DFT results

r2SCAN+D3(BJ) predicts that a sheet of GaSF (space group Pnnm, No. 58) (1 layer thick) has an ionization potential (IP) of 8.8 eV.
PET-OMat-S (machine-learned potential) predicts that Ni substituting for Pt (4-fold site) in Y2Pt3CuGe4 (space group C222) (1 in 9) has an energy of substitution of 0.6 eV.
GGA-PBEsol gives intermetallic Zr₂Co (space group I4/mcm, No. 140) a K0 of 122 GPa. Measurements on it find a bulk modulus of 100 GPa (tetragonal CuAl2-type, 303 K, high-pressure synchrotron XRD).
HSE predicts that a neutral H interstitial in Cs2NaYCl6 (space group Fm-3m) (30-atom cell) has a computed widest gap in the density of states around EF of 4.463 eV, a computed gap between the highest occupied and lowest unoccupied levels of 4.463 eV, a net spin magnetization integrated over the cell of 1 μ_B and a largest on-site spin moment of 0.822 μ_B.
r²SCAN gives a neutral vacant sulfur site (Va(S)) (6-fold site) in β-BiCsS₂ (space group P2₁/c, No. 14) (periodic cell with 32 atoms) a computed widest gap in the density of states around EF of 1.156 eV and a computed gap between the highest occupied and lowest unoccupied levels of 1.156 eV. Experiment gives undoped BiCsS2 (β, CsSbS2 type, P21/c) a band gap of 1.43 eV.
r2SCAN+SOC predicts that a neutral vacant calcium site (Va(Ca)) in intermetallic CaAuAgIn (space group F4̄3m, No. 216) (periodic cell with 32 atoms) has an electronic density of states near the Fermi level (within about 0.4 eV) of 0.384 states/eV per atom.
DD-r2SCANH predicts that half-Heusler PtTiGe (space group F4̄3m, No. 216) has a computed widest gap in the density of states around EF of 1.412 eV and a computed gap between the highest occupied and lowest unoccupied levels of 1.412 eV.
HSE gives SnGeSeTe (space group Cc) a computed electronic band gap of 0.3 eV.
r²SCAN gives substitutional arsenic on the silicon site (As(Si)) in molybdenum iridium silicide (MoIrSi) (space group Pnma, No. 62) (substituted fraction x = 1/8) an a of 6.165 Å, a lattice parameter b of 3.900 Å, a unit-cell parameter c of 7.094 Å, an average distance from the dopant site to its 9 nearest neighbors of 2.592 Å and a relative variation of the volume per atom of 0.709 %.
PET-MAD-S 1.6 (machine-learned potential) predicts that double perovskite MoMgBa₂O₆ has a K0 of 128 GPa.
SCAN gives intermetallic RhGa₄ (0 0 1) (space group P4̄2₁c, No. 114) (9.7 Å slab) (remark: doubtful: it includes the strain energy of another functional's geometry) a surface energy σ of 1.1 J m-2.
GGA-PBEsol gives intermetallic LuZn₂ (1 1 0) (space group Imma, No. 74) (3.7 Å slab) (remark: doubtful) an electronic density of states near the Fermi level (within about 0.2 eV) of 0.905 states/eV per atom.